Within r²SCAN, Mg2Zn3Sn6 in Cmcm is found to have a calculated band gap of 0.00 eV.

Within HSE, MgHgSn2P4 in I-4 is found to have a calculated band gap of 1.32 eV.

Within evGW0, ordered Ga0.25Al0.75N in Pm is found to have a calculated band gap of 5.73 eV. Measurements on Ga0.25Al0.75N (alloy, wurtzite, P63mc) find a band gap of 5.25 eV (film, 300 K, deep-UV photoluminescence).

CrFe3 in Pm-3m was studied in OFR2, where its calculated band gap equals 0.00 eV.

Within r²SCAN, D022 vanadium trialuminide in I4/mmm is found to have a calculated band gap of 0.00 eV.

Rb2SiAs2 in Ibam was studied in HSE, where its calculated band gap equals 1.70 eV.

Within HSE, Na3VO4 in Pmn21 is found to have a calculated band gap of 5.75 eV.

Li2BaSiS4 in I-42m was studied in HSE, where its calculated band gap equals 3.71 eV.

Within vdW-DF-cx, Bi2In2Te5 in P-3m1 is found to have a calculated band gap of 0.00 eV.

Within HSE, yttrium orthoborate in R-3c is found to have a calculated band gap of 7.04 eV.

Al5O7(OH) in P63mc was studied in HSE, where its calculated band gap equals 6.95 eV.

Within HSE, HgZnS2 in R3m is found to have a calculated band gap of 1.39 eV.